First-principles data

1. RbGeBrI2 [Cm, monoclinic], +2.4% [001] uniaxial strain: PET-OMat-S (machine-learned potential) (remark: without LO-TO splitting) highest zone-center phonon frequency 187 cm⁻¹
2. Li2Ge5 [P4/mbm, tetragonal]: PET-OMAD-S (machine-learned potential) (remark: without LO-TO splitting) highest zone-center phonon frequency 366 cm⁻¹
3. YAlBN3 [P3m1, trigonal]: PET-OMat-S (machine-learned potential) (remark: without LO-TO splitting) highest zone-center phonon frequency 1173 cm⁻¹
4. ordered Ba0.5Sr0.5ZrO3 [R3m, rhombohedral]: MACE-MPA-0 (machine-learned potential) (remark: without LO-TO splitting) highest zone-center phonon frequency 777 cm⁻¹
5. ordered Si0.5Sn0.5 [P63mc, hexagonal]: GFN1-xTB (tight binding) (remark: without LO-TO splitting) highest zone-center phonon frequency 361 cm⁻¹
6. AuGaS2 [P3m1, trigonal]: MACE-MPA-0 (machine-learned potential) (remark: without LO-TO splitting) highest zone-center phonon frequency 331 cm⁻¹
7. GaAl3O6 [R-3], -2% biaxial strain in the (0001) plane: DFT-PBEsol (remark: without LO-TO splitting) highest zone-center phonon frequency 737 cm⁻¹
8. Zr3MoN4 [Cmmm]: PET-OMat-S (machine-learned potential) (remark: without LO-TO splitting) highest zone-center phonon frequency 530 cm⁻¹
9. NbVN2 [Pmm2, orthorhombic], +1.6% equibiaxial strain in (001): DFT-PBE (remark: without LO-TO splitting) highest zone-center phonon frequency 603 cm⁻¹
10. Cu2H2OS [Pm, monoclinic], +1.6% equibiaxial strain in (001): DFT-PBE (remark: without LO-TO splitting) highest zone-center phonon frequency 3609 cm⁻¹
11. BiTeI, 2D sheet: PET-OMAD-S (machine-learned potential) (remark: without LO-TO splitting) highest zone-center phonon frequency 149 cm⁻¹
12. ordered Ge0.25Si0.75 [R3m, rhombohedral], +2.4% equibiaxial strain in (0001): GFN1-xTB (tight binding) (remark: without LO-TO splitting) highest zone-center phonon frequency 401 cm⁻¹ [expt.: Ge0.25Si0.75 (diamond-type random alloy, Fd-3m): highest zone-centre phonon 502 cm⁻¹ (film, 300 K, Raman scattering)]